With r2SCAN+U, we obtain for Zn$_{3}$Fe$_{2}$O$_{6}$ (space group R3m) a ΔE$_{f}$ of -1.65 eV/atom.
With r2SCAN+U, we obtain for Li$_{2}$Mn$_{3}$AlO$_{8}$ (space group C2/m) a crystal density of 4.08 g/cm³ and a formation energy with respect to competing phases of 1 meV per atom.
With PBE, we obtain for TbOs$_{2}$Si$_{2}$ (space group I4/mmm) (remark: 4f moments left out) a total magnetic moment per atom of 0.00 μ_B/atom.
With r2SCAN, we obtain for LaPdZn$_{4}$Ga$_{2}$ (space group P4/mmm) a ΔE$_{f}$ of -0.44 eV/atom.
With r2SCAN, we obtain for caesium hydride (space group P6$_{3}$/mmc) a total magnetic moment per atom of 0.00 μ_B/atom.
With r2SCAN+U, we obtain for Ni$_{2}$PtO$_{4}$ (space group Cmmm) an energy difference ΔE = E(AFM) − E(FM) with both states in the same structure of -85.9 meV per magnetic atom, a shift in FM stabilisation energy relative to antiparallel order for each 1% of volume expansion of 3.13 meV per magnetic atom, a relative volume excess of the ferromagnetic state over the antiparallel spin state of 0.93 %, a FM/AFM ratio of local magnetic moment magnitudes of 1.03, a relative decrease in the AFM stabilization energy for a 1% volume expansion of 3.6 % and an energy of the ferromagnetic state relative to the antiferromagnetic state at the same geometry of 86 meV per magnetic atom.
Calculations on Rb$_{2}$FeO$_{3}$ (space group Cmcm) with r2SCAN yield a crystal density of 4.55 g/cm³ and a cohesive energy (E$_{coh}$) of 4.07 eV/atom.
Calculations on CrNi3 (space group I4/mmm) with r2SCAN yield a ΔE$_{f}$ of 0.02 eV/atom.
Calculations on potassium pyrosulphate (space group C2/c) with r2SCAN yield a ΔE$_{f}$ of -1.81 eV/atom. Experimentally, it has a formation enthalpy of -1986.6 kJ/mol (298 K).
With r2SCAN+U, we obtain for Bi2CoO2F4 (space group P-1) an atomic volume of 13.4 Å³ per atom.
With r2SCAN, we obtain for Cu$_{2}$RhO$_{3}$ (space group C2/m) a ΔE$_{f}$ of -0.77 eV/atom.
Calculations on BaReO$_{3}$Cl$_{3}$ (space group P2$_{1}$) with r2SCAN yield a calculated smallest direct gap of 2.84 eV.
With r2SCAN, we obtain for Sc$_{3}$Pd$_{4}$ (space group R$\bar{3}$) a crystal density of 7.63 g/cm³, a formation energy with respect to competing phases of -5 meV per atom, a cohesive energy (E$_{coh}$) of 4.99 eV/atom and a DOS(E$_{F}$) of 0.48 per eV per atom.
With PBE, we obtain for calcite CaCO3 (space group R-3c) a bulk modulus B$_{0}$ of 74 GPa. In experiments on CaCO3 (R-3c), the bulk modulus is 67 GPa (powder, synchrotron X-ray diffraction to 1.75 GPa).
Calculations on Nb$_{4}$RhP (space group P4/mcc) with r2SCAN yield a calculated electronic band gap of 0.00 eV.
Calculations on ZrCu$_{4}$Cd (space group F$\bar{4}$3m) with r2SCAN yield a crystal density of 8.86 g/cm³, a formation energy with respect to competing phases of -31 meV per atom, a cohesive energy (E$_{coh}$) of 3.89 eV/atom and a DOS(E$_{F}$) of 0.15 per eV per atom.
Calculations on MnPtBe (space group P4/nmm) with r2SCAN yield a crystal density of 10.42 g/cm³, a formation energy with respect to competing phases of 125 meV per atom, a cohesive energy (E$_{coh}$) of 4.75 eV/atom and a DOS(E$_{F}$) of 0.35 per eV per atom.
With PBE, we obtain for HfTa$_{2}$VO$_{6}$ (space group P$\bar{1}$) a total magnetic moment per atom of 0.00 μ_B/atom.
Calculations on MnMo$_{2}$O$_{7}$ (space group P312) with r2SCAN+U yield a total magnetic moment per atom of 0.00 μ_B/atom.
Calculations on KLi$_{2}$Bi (space group Fm$\bar{3}$m) with PBE yield a ΔE$_{f}$ of -0.43 eV/atom.
With r2SCAN, we obtain for RbMgRu$_{4}$AlAs$_{3}$ (space group I4/mmm) a total magnetic moment per atom of 0.00 μ_B/atom.
Calculations on Pb2MnO2(AsO4) (space group P21/m) with r2SCAN+rVV10 yield a crystal density of 7.29 g/cm³, a formation energy with respect to competing phases of 31 meV per atom and a cohesive energy (E$_{coh}$) of 4.59 eV/atom.
Calculations on LuAlSi (space group Cmcm) with r2SCAN yield an atomic volume of 18.3 Å³ per atom.
With r2SCAN, we obtain for beta-MoNi$_{4}$ an atomic volume of 11.3 Å³ per atom. In experiments on it, the volume is 11.66 Å³/atom (diffraction).
With PBE, we obtain for Co$_{7}$Ni (space group P$\bar{6}$m2) a total magnetic moment per atom of 1.49 μ_B/atom.
Calculations on CoCrVO$_{5}$ (space group C2/c) with r2SCAN+U yield a maximum on-site magnetic moment of 2.58 μB, a J$_{s}$ of 0.00 T and a lowest energy among non-FM spin configurations, referenced to FM of -18.5 meV per magnetic atom.
Calculations on Mn3SeS2 (space group Cmcm) with r2SCAN yield a crystal density of 4.75 g/cm³, a formation energy with respect to competing phases of 33 meV per atom and a cohesive energy (E$_{coh}$) of 4.05 eV/atom.
Calculations on Cs$_{2}$KCd$_{3}$P$_{3}$ (space group P$\bar{6}$2m) with r2SCAN yield a ΔE$_{f}$ of -0.45 eV/atom.
Calculations on ordered Cd$_{0.5}$Zn$_{0.5}$Se (space group P$\bar{4}$m2) with r2SCAN yield an atomic volume of 25.6 Å³ per atom.
Calculations on Tl2PdF4 (space group I4/mmm) with r2SCAN yield an atomic volume of 18.0 Å³ per atom.
Calculations on BaPt$_{2}$Sb$_{2}$ (space group P4/nmm) with r2SCAN yield a ΔE$_{f}$ of -0.89 eV/atom.
Calculations on RbAgS (space group P$\bar{6}$m2) with an optimally tuned hybrid (PBE-based, with a spin-orbit correction) yield a calculated band gap indirectness (E$_{dir}$ − E$_{g}$) from the optimally tuned hybrid of 0.12 eV.